When ordered W₀.₅Mo₀.₅S₂ (space group P-6m2, no. 187) ((0001) plane strained biaxially by +4.5%) is calculated with r²SCAN+rVV10, the computed electronic band gap is 0.16 eV. In experiments on unstrained W0.5Mo0.5S2 (alloy, P63/mmc), the band gap is 1.4 eV (photoluminescence at ambient conditions).

We ran SG4 on CuN₂Ti₃ (space group P6₃/mmc, no. 194) (same cell size and shape as Ti₃ZnN₂) and found that its computed electronic band gap is 0.00 eV.